ordered AlSb0.75As0.25 (space group P-43m, #215) by PBE -> theoretical electronic band gap 0.73 eV
ordered InTe0.5Se0.5, sheet by PBEsol (remark: doubtful: it includes the strain energy of another functional's geometry) -> ΔE_mix vs. isostructural 2D InSe and 2D InTe 2.462 meV per atom
AlIn5AsNSb4 (space group Pm, #6) by r2SCAN+D3(BJ) (remark: doubtful: it includes the strain energy of another functional's geometry) -> energy of mixing ΔE_mix (reference states: In5AlAs2Sb4 and In5AlN2Sb4, both in space group Pm) 19.89 meV per atom
rock-salt MgSe (space group Fm-3m), (001) surface, 10.9 Å film by r2SCAN -> surface energy per unit area 0.39 J m⁻²
Ge5Si (space group P2_1, #4), Mn dopant on a Si site (MnSi), 1-in-4 replacement by r2SCAN -> net μ_spin per cell 3.068 Bohr magnetons, maximum site-projected spin moment 3.546 Bohr magnetons
ordered Zr0.5Ti0.5Si(010) slab (space group Pmc2_1, #26), 15.5 Å thick by PBE -> surface energy per unit area 2.28 J m⁻²
ordered Cd0.5Hg0.5S0.5Te0.5 (space group P3m1, #156) by PET-OMAD-S (machine-learned potential) -> enthalpy of formation -0.31 eV/atom
ScYN2(110) slab (space group P4/mmm, #123), 14.2 Å thick by PBE -> conduction band minimum below the vacuum level 3.13 eV
Zr4CN3 (space group Pm-3m, #221) by PBE -> atomic volume 12.4 Å3/atom
wolframite-type magnesium tungsten oxide(001) slab, 4.9 Å thick by HSE06@PBE -> IP 8.95 eV
ordered InSe0.5S0.5 (space group R3m, #160), sheet, 1 ML by PBE0@PBE -> theoretical lowest direct bandgap 3.226 eV
α-tin monoselenide (space group Pnma, #62), sheet, 4 layers thick by HSE06 (remark: doubtful: the step to a band edge, which was taken from another method's bands, may not hold here) -> conduction band minimum below the vacuum level 3.45 eV [experimental value: SnSe (orthorhombic (GeS-type, Pnma)): electron affinity 4.03 eV ((100) face, photoemission plus optical absorption)]
GaIn2As2Sb (space group Cm, #8) by r2SCAN -> theoretical electronic band gap 0.00 eV
MoW2(010) slab (space group Cmmm, #65), 19.1 Å thick by r2SCAN -> density of states N(E) averaged over approximately EF ± 0.2 eV 0.795 states/eV per atom
SnPb2Se3(100) slab (space group I4/mmm, #139), 8.6 Å thick by r2SCAN -> mean NN distance 2.848 Å, vertical distance between the film's topmost and bottommost nuclei 6.492 Å, minimum interatomic distance 2.803 Å
GaCuAsCl(010) slab (space group Cc, #9), 7.9 Å thick by PBE+D4 -> IP 4.80 eV
ordered W0.5Mo0.5SeTe (space group P-6m2, #187), I dopant on a Se site (ISe), 1-in-8 replacement by SevenNet-0 (machine-learned potential) (remark: doubtful: it includes the strain energy of another functional's geometry) -> substitution energy 0.98 eV
Pb2W (space group P6_222, #180) by AM05 (remark: doubtful: it includes the strain energy of another functional's geometry) -> enthalpy of formation 1.05 eV/atom
ordered Mg0.75Zn0.25S(110) slab (space group P4/mmm, #123), 7.6 Å thick by RPBE -> theoretical lowest direct bandgap 2.062 eV
In2AlSb2As (space group P3m1), neutral Sb vacancy (next to 4 In), 24-atom cell by PBE0 (remark: doubtful) -> net μ_spin per cell 0.500 Bohr magnetons, maximum site-projected spin moment 0.052 Bohr magnetons
yttrium oxyiodide (space group P4/nmm, #129), sheet, 1 ML by vdW-DF-C09 -> enthalpy of formation -3.11 eV/atom
half-Heusler PtMnSb, Pb dopant on a Sb site (PbSb), 1-in-8 replacement by PBE -> density of states N(E) averaged over approximately EF ± 0.4 eV 0.342 states/eV per atom, degree of spin polarisation around EF 47.28 %, net μ_spin per cell 31.68 Bohr magnetons, maximum site-projected spin moment 3.885 Bohr magnetons
C40 tantalum digermanide(0001) slab, 13.6 Å thick by PBE -> surface energy per unit area 1.70 J m⁻²
ZnMnCdTe3 (space group Imm2, #44) by PBEsol -> lattice parameter a 4.412 Å, b lattice parameter 4.423 Å, c-axis length 18.76 Å, ρ 5.584 g/cc, mean NN distance 2.681 Å, minimum interatomic distance 2.642 Å
ordered In0.5Ga0.5P(11-20) slab (space group P3m1, #156), 6.1 Å thick by HSE06@PBE -> theoretical electronic band gap 1.76 eV [experimental value: bulk In0.5Ga0.5P (alloy, F-43m): band gap 1.92 eV (298 K, totally disordered alloy, near 1:1 Ga:In)]
MoReP2I2 (space group Pmc2_1, #26) by optB86b-vdW -> theoretical electronic band gap 0.00 eV
B3 zinc(II) oxide, N dopant on an O site (NO), x_N = 6.25% by WC (remark: doubtful) -> net μ_spin per cell 0.001 Bohr magnetons, maximum site-projected spin moment 0.000 Bohr magnetons
Ga3P2As(100) slab (space group I-4m2, #119), 3.9 Å thick by HSE06@PBE -> conduction band minimum below the vacuum level 3.18 eV
VSr2O4, (001) film, thickness of about 13 Å, with substitution of the outermost Sr by Ba by LDA -> WF 0.85 eV
ordered Ge0.625Si0.375 (space group Cm, #8), neutral Ge self-interstitial (Ge_i), 32 atoms/cell by GFN1-xTB (tight binding) -> theoretical energy separation between the highest filled and lowest empty states 0.060 eV
Si5C3Ge2 (space group Imm2, #44), Ga dopant on a Si site (GaSi) (site 3 of 3), x_Ga = 10% by optB88-vdW (remark: doubtful) -> density of states N(E) averaged over approximately EF ± 0.4 eV 0.112 states/eV per atom
Rh (space group Fm-3m), (111) surface, 4.4 Å film by rev-vdW-DF2 (remark: doubtful) -> density of states N(E) averaged over approximately EF ± 0.2 eV 1.897 states/eV per atom